{"formula": "SnSrSiO5", "sg": "#15", "xc": "HSE06", "calculated VBM–CBM gap [eV]": 5.07}
{"formula": "WVCr2O8", "sg": "#12", "case": "transition: Curie", "xc": "PBE+U fit to orders, Monte Carlo", "Curie temperature from energy mapping [K]": 120}
{"formula": "Co4ZnO8", "sg": "#216", "xc": "r²SCAN", "ρ [g/cm^3]": 5.59, "E_compound − E_competing phases [meV per atom]": 46, "cohesive energy per atom [eV/atom]": 4.59, "density of states at the Fermi energy [per eV per atom]": 0.70}
{"formula": "KV2F6", "sg": "Ima2", "xc": "r²SCAN+rVV10", "calculated VBM–CBM gap [eV]": 0.00}
{"formula": "MnVP", "sg": "#62", "xc": "r²SCAN", "ρ [g/cm^3]": 6.34, "E_compound − E_competing phases [meV per atom]": -39, "cohesive energy per atom [eV/atom]": 4.52, "density of states at the Fermi energy [per eV per atom]": 0.60}
{"formula": "K4WO4Te", "sg": "Pm", "xc": "HSE06 under pressure (with r²SCAN+rVV10's cells and pressures)", "derivative of the HSE06 energy gap with respect to ln V [eV]": -3.62, "derivative of the minimum direct HSE06 bandgap with respect to ln V [eV]": -4.32}
{"formula": "NbInO3", "sg": "#122", "xc": "r²SCAN", "ρ [g/cm^3]": 5.64, "cohesive energy per atom [eV/atom]": 5.76, "density of states at the Fermi energy [per eV per atom]": 0.026}
{"formula": "Sr2CuO6H6", "sg": "#14", "xc": "r²SCAN", "ρ [g/cm^3]": 3.98, "E_compound − E_competing phases [meV per atom]": -12, "cohesive energy per atom [eV/atom]": 4.22}
{"formula": "potassium dawsonite (KAl(CO3)(OH)2)", "xc": "HSE06", "calculated Eg (direct) [eV]": 7.40}
{"formula": "half-Heusler SnPtHf", "xc": "r²SCAN", "volume per atom [A^3/atom]": 21.2, "expt.": "volume = 20.94 Å³/atom (diffraction)"}
{"formula": "ScNiF6", "sg": "#148", "xc": "r²SCAN+U", "net magnetization [μ_B/atom]": 0.00}
{"formula": "WCs2O4", "sg": "#164", "xc": "HSE06", "calculated Eg (direct) [eV]": 6.17}